Calculated properties

Compound	Symmetry	System	observed	Functional	Volume [Å³/atom]
AgCuCl2	P4/mmm	-	-	r2SCAN+D3(BJ)	18.8
β-SiC	-	+3% biaxial strain in the (111) plane	unstrained SiC (F-43m): volume 10.35 Å³/atom (diffraction)	Tersoff (force field)	10.3
trigonal TaW5N6	P3m1	-	-	MACE-MPA-0 (machine-learned potential)	11.9
monoclinic In3PAsSb	Cm	-	-	SevenNet-l3i5 (machine-learned potential)	30.6